Li4NiSi2O7 [Cc] by PBE+U => lattice constant a 13.29 Å, lattice parameter b 5.461 Å, lattice parameter c 8.015 Å, conventional unit-cell parameter β 95.60 °
InGaS3 [R32], -0.8% biaxial strain in the (0001) plane by vdW-DF-cx => calculated bandgap 0.47 eV [lab value: unstrained InGaS3 (P61): band gap = 2.73 eV (imaging spectroscopic ellipsometry)]
KCoNiIn9 [P-6m2], -2.4% biaxial strain in the (10-10) plane by DFT (PBE) => energy difference ΔE with respect to the unstrained lattice 7.199 meV per atom, mean biaxial stress (tension positive) -2.091 GPa
Hf2ZrSe6, sheet, -3% biaxial strain in its plane by DFT (PBEsol) => energy difference ΔE with respect to the unstrained lattice 19.61 meV per atom, mean in-plane 2D stress (positive = tensile) -2.046 N/m
ZrTi3Si8 [Amm2], +0.75% uniaxial strain along [100] by DFT (r2SCAN) => atomic volume 14.9 Å³ per atom
zinc-blende AlAs [F-43m], -1% biaxial strain in the (001) plane by MACE-MPA-0 (machine-learned potential) => energy difference ΔE with respect to the unstrained lattice 1.449 meV per atom, mean biaxial stress (tension positive) -0.994 GPa
LaCoAl2 [Cmmm], +3% biaxial strain in the (001) plane by DFT (PBEsol) => electronic DOS in a window of about ±0.2 eV centered on the Fermi energy 0.900 states/eV per atom, energy difference ΔE with respect to the unstrained lattice 9.262 meV per atom, mean biaxial stress (tension positive) 2.511 GPa
RhCu [Pmma] by DFT (PBE) => incompressibility 180 GPa